CsMg2Zn2Bi3 (space group R-3m) by PET-MAD-S 1.6 (machine-learned potential) → E_form -0.31 eV per atom
Cr3Ti4 (space group I4/mmm) by PET-OMat-S (machine-learned potential) → E_form 0.04 eV per atom
TaNbAsN (space group Cm) by DFT-r2SCAN → E_form -0.76 eV per atom
Co2Pt2Ni3Al7 (space group P4/mmm) by DFT-HSE06 → E_form -0.74 eV per atom
SrCa2Tl4O9 (space group R32) by DFT-HSE06 (remark: doubtful: it includes the strain energy of another functional's geometry) → E_form -1.43 eV per atom
In2VF6 (space group C2/m), spins ferromagnetic by DFT-PBEsol → E_form -2.34 eV per atom
Sr2ZnNSb (space group P2_1/m) by DFT-PBEsol → E_form -0.80 eV per atom
Sc5SbBi4 (space group Immm) by BEEF-vdW (remark: doubtful: it includes the strain energy of another functional's geometry) → E_form -0.66 eV per atom
LaYO3 (lanthanum yttrium oxide) (space group R-3), R-3 order with 56% unlike pairs by DFT-PBEsol → E_form -3.56 eV per atom
FeCo3Ni (space group Pmm2) by DFT-r2SCAN (remark: not the ground state; doubtful: it includes the strain energy of another functional's geometry) → E_form 0.13 eV per atom
TeSe2 (space group P4_12_12) by PET-OMat-S (machine-learned potential) (remark: doubtful: it includes the strain energy of another functional's geometry) → E_form 0.10 eV per atom
PdWS2Se2 (space group C2/m) by DFT-r2SCAN (remark: doubtful: it includes the strain energy of another functional's geometry) → E_form -0.33 eV per atom
IrGe (space group F-43m) by MACE-MPA-0 (machine-learned potential) → E_form 0.13 eV per atom [expt.: IrGe (Pnma): formation enthalpy -66.2 kJ/mol, or -0.343 eV per atom (by direct synthesis calorimetry)]
PbSn4S5 (space group I4) by WC (remark: doubtful: it includes the strain energy of another functional's geometry) → E_form -0.48 eV per atom
AgNiCuAl (space group Pmmm) by DFT (LDA) → E_form -0.19 eV per atom
ZnSnBi2 (space group Pmmn) by optB88-vdW (remark: doubtful: it includes the strain energy of another functional's geometry) → E_form 0.16 eV per atom
In4GaSb5 (space group I-4) by DFT-HSE06 → E_form -0.23 eV per atom
SnGeS3 (space group P-31m) by rev-vdW-DF2 → E_form -0.41 eV per atom
TiTaW3 (space group Fmm2) by DFT-PBEsol → E_form -0.04 eV per atom
Ba5Ga5Cd (space group P-6m2) by PET-OMAD-S (machine-learned potential) → E_form -0.39 eV per atom
CoSn (space group P21/c) by DFT-r2SCAN → E_form 0.29 eV per atom [expt.: CoSn (P6/mmm): formation enthalpy -7 kcal/mol (298 K)]
Fe7V6 (space group R-3m) by DFT-r2SCAN (remark: doubtful: it includes the strain energy of another functional's geometry) → E_form 0.06 eV per atom
Zr3Rh4Ni (space group P4/mmm) by DFT (LDA) (remark: doubtful: it includes the strain energy of another functional's geometry) → E_form -0.59 eV per atom
Y8Te3Se (space group Amm2) by mBEEF (remark: doubtful: it includes the strain energy of another functional's geometry) → E_form -0.90 eV per atom